Simulation summary

crystal & symmetry & system & lab value & method & remark & result \\
\hline
Zn$_{3}$AuPdNi & I4/mmm & +0.75% isotropic strain within the (110) plane & - & DFT-r2SCAN & - & electronic DOS in a window of about ±0.4 eV centered on the Fermi energy 0.307 states/eV per atom; energy difference ΔE with respect to the unstrained lattice 0.744 meV per atom; mean biaxial stress (tension positive) 1.319 GPa \\
ordered PbS$_{0.625}$Se$_{0.125}$Te$_{0.25}$ & P2/m & - & - & SOGGA11 & - & calculated bandgap 0.0 eV \\
LuLaRb$_{2}$Te$_{4}$ & P2/m & - & - & HSEsol & - & calculated E$_{g}$ (direct) 2.045 eV; direction-averaged hole mass m$_{h}$ (harmonic mean) 0.377 m0 \\
Ga$_{3}$InBSb$_{5}$ & R3m & - & - & DFT-r2SCAN & - & a-axis length 4.277 Å; c lattice constant 52.90 Å; density ρ 5.608 g/cm³; mean NN distance 2.568 Å \\
Sc$_{3}$N & R$\bar{3}$c & - & - & DFT-HSE06 & - & calculated bandgap 0.0 eV \\
Al$_{2}$NiRu$_{4}$W & R$\bar{3}$m & +1.2% isotropic strain within the (10$\bar{1}$0) plane & - & DFT-r2SCAN & - & calculated bandgap 0.0 eV \\
Hf$_{2}$Cr$_{2}$C$_{3}$ & C2/m & - & - & DFT-r2SCAN & - & V/N 12 Å^3/atom \\
CrFCl$_{2}$ & Immm & - & - & GW (G0W0 from HSE06) & - & calculated bandgap 5.0 eV \\
Ga$_{5}$N$_{2}$PSb$_{2}$ & R3m & - & - & DFT-r2SCAN & - & formation enthalpy 0.0 eV per atom \\
PdNiYb$_{2}$Sb$_{2}$ & P$\bar{4}$m2 & - & - & DFT-PBEsol & - & formation enthalpy -0.8 eV per atom \\
MgCu$_{2}$SiSSe$_{3}$ & Cm & - & - & DFT-HSE06 & - & threshold energy for strong absorption (10 per micrometer) 3.218 eV; spectral reflectance at 589 nm 21.45 %; optical constant n at 589 nm 2.725; optical constant k at λ = 589 nm 0.001; optical constant n at 193 nm 2.629; optical constant k at λ = 193 nm 1.351 \\
CoPtGeSi & P4mm & using the PtTiGeSi cell parameters & - & DFT-HSE06 & - & magnetic moment per atom 0.3 μB per atom \\
ordered CdSe$_{0.25}$Te$_{0.25}$S$_{0.5}$ & Amm2 & -1.6% isotropic strain within the (100) plane & - & DFT-r2SCAN & - & energy difference ΔE with respect to the unstrained lattice 3.947 meV per atom; mean biaxial stress (tension positive) -1.247 GPa \\
Ni$_{3}$Pt$_{3}$Mn$_{2}$ & P1 & - & - & MS-PBEl & doubtful: it includes the strain energy of another functional's geometry & formation enthalpy -0.2 eV per atom \\
Zr3Mn2Pd & P4/mmm & - & - & DFT-r2SCAN & - & V/N 17 Å^3/atom \\
1T-NbS$_{2}$ & - & external pressure of 1 GPa & - & rev-vdW-DF2 & - & electronic DOS in a window of about ±0.2 eV centered on the Fermi energy 0.580 states/eV per atom; Fermi velocity averaged over the Fermi surface 4.576 10⁵ m/s \\
alpha-PbO2-type SnO2 & Pbcn & -2.4% uniaxial strain along [001] & unstrained SnO2 (rutile, P42/mnm): refractive index = 2 (approximate) & DFT-PBEsol & - & threshold energy for strong absorption (10 per micrometer) 3.484 eV; spectral reflectance at 589 nm 15.44 %; optical constant n at 589 nm 2.284; optical constant k at λ = 589 nm 0.140; optical constant n at 193 nm 2.207; optical constant k at λ = 193 nm 0.711 \\
Sn$_{4}$Pt & P3$_{1}$21 & - & Sn4Pt (Ccce): volume = 23.39 Å³/atom (diffraction) & BEEF-vdW & - & V/N 26 Å^3/atom \\
Pd$_{7}$Ta & I4/mmm & - & - & DFT-r2SCAN & - & a-axis length 3.956 Å; c lattice constant 15.50 Å; density ρ 12.68 g/cm³; mean NN distance 2.742 Å; minimum first-shell coordination distance d$_{min}$ of Pd 2.724 Å; distance from Pd to its farthest first-shell neighbor 2.833 Å \\
WZnN$_{2}$ & P6$_{3}$/mmc & - & - & r2SCAN+SOC & - & calculated E$_{g}$ (direct) 1.768 eV \\
C$_{8}$H$_{12}$S$_{4}$ & P$\bar{1}$ & - & - & TASK & doubtful & direction-averaged hole mass m$_{h}$ (harmonic mean) 2.639 m0 \\
C$_{30}$H$_{36}$Br$_{2}$N$_{2}$O$_{4}$ & P$\bar{1}$ & - & - & HISS & - & calculated bandgap 2.9 eV \\
ordered In$_{0.25}$Al$_{0.75}$As$_{0.25}$Sb$_{0.75}$ & Amm2 & - & - & DFT-PBEsol & - & formation enthalpy -0.1 eV per atom \\
Ni$_{3}$Nb & P6$_{3}$/mmc & - & Ni3Nb (Pmmn): formation enthalpy = -130 kJ/mol (give or take 0.049, by calorimetry) & DFT-PBEsol & - & formation enthalpy -0.3 eV per atom \\
NaHS & Aem2 & using the AgHS cell parameters & - & r2SCAN+D3(BJ) & - & mean NN distance 1.776 Å; average nearest-neighbor distance at the 2-coordinate Na site 2.638 Å \\
Ni3Ti-type Pt$_{3}$Ti & - & +1.5% isotropic strain within the (10$\bar{1}$0) plane & - & DFT-r2SCAN & - & strain perpendicular to the (10$\bar{1}$0) plane -1.194 % \\
C$_{6}$H$_{4}$ClNO & P2$_{1}$ & (100) biaxial strain, ε$_{∥}$ = +2%, ε$_{⊥}$ = 0 & - & rVV10 & - & energy difference ΔE with respect to the unstrained lattice 0.783 meV per atom; mean biaxial stress (tension positive) 0.474 GPa \\
Pt7NiGe4 & C2/m & - & - & DFT-PBEsol & - & electronic DOS in a window of about ±0.4 eV centered on the Fermi energy 0.347 states/eV per atom \\
ordered Ga$_{0.8}$Al$_{0.2}$As$_{0.2}$P$_{0.8}$ & Imm2 & - & - & PET-OMat-S (machine-learned potential) & without LO-TO splitting & highest phonon wavenumber at q = 0 (without LO–TO splitting) 440 1/cm \\
LiSrTeF & P4/nmm & - & - & DFT-PBEsol & - & elastic stiffness c33 56.49 GPa; elastic stiffness c44 30.58 GPa; isotropic Poisson ratio (VRH) 0.248; aggregate compressional wave velocity V$_{P}$ 4.057 km s⁻¹; transverse wave speed c$_{T}$ in a polycrystalline solid 2.348 km s⁻¹; Debye temperature from elastic wave velocities 279.4 K \\
Ta$_{2}$Ge$_{3}$ & C2/m & - & - & DFT-r2SCAN & - & electronic DOS in a window of about ±0.2 eV centered on the Fermi energy 0.261 states/eV per atom \\
USbBi & P4/nmm & +3.6% isotropic strain within the (001) plane & - & DFT-r2SCAN & - & magnetic moment per atom 0.0 μB per atom \\